Calculated properties

a Pourbaix diagram (r²SCAN, with tabulated energies of ions and oxides) predicts that Sr4Ca4Ti3Ge5O24 (P1, #1) (pH: 7) has a Pourbaix decomposition energy at pH 7 and 1.23 V of 0.19 eV per atom, a dissolved plus gaseous atom fraction on an O- and H-free basis (pH = 7, E = 1.23 V) of 81 % and a Pilling–Bedworth ratio for the O-containing solids formed at pH 7 and 1.23 V of 0.2.

a Pourbaix diagram (r²SCAN, with tabulated energies of ions and oxides) predicts that the bismuth oxide Bi4O7 (P-1, #2) (pH: 7) has a Pourbaix decomposition energy at pH 7 and 1.23 V of 0.00 eV per atom, a dissolved plus gaseous atom fraction on an O- and H-free basis (pH = 7, E = 1.23 V) of 0.00 % and a Pilling–Bedworth ratio for the O-containing solids formed at pH 7 and 1.23 V of 0.0.

a Pourbaix diagram (r²SCAN, with tabulated energies of ions and oxides) gives cubic antiperovskite La3AlN (pH: 7) a Pourbaix decomposition energy at pH 7 and 1.23 V of 6.97 eV per atom, a dissolved plus gaseous atom fraction on an O- and H-free basis (pH = 7, E = 1.23 V) of 80 % and a Pilling–Bedworth ratio for the O-containing solids formed at pH 7 and 1.23 V of 0.4.

a Pourbaix diagram (r²SCAN, with tabulated energies of ions and oxides) predicts that the strontium scandium oxide Sr2ScO3 (Immm, #71) (pH: 7) has a Pourbaix decomposition energy at pH 7 and 1.23 V of 1.21 eV per atom, a dissolved plus gaseous atom fraction on an O- and H-free basis (pH = 7, E = 1.23 V) of 67 % and a Pilling–Bedworth ratio for the O-containing solids formed at pH 7 and 1.23 V of 0.3.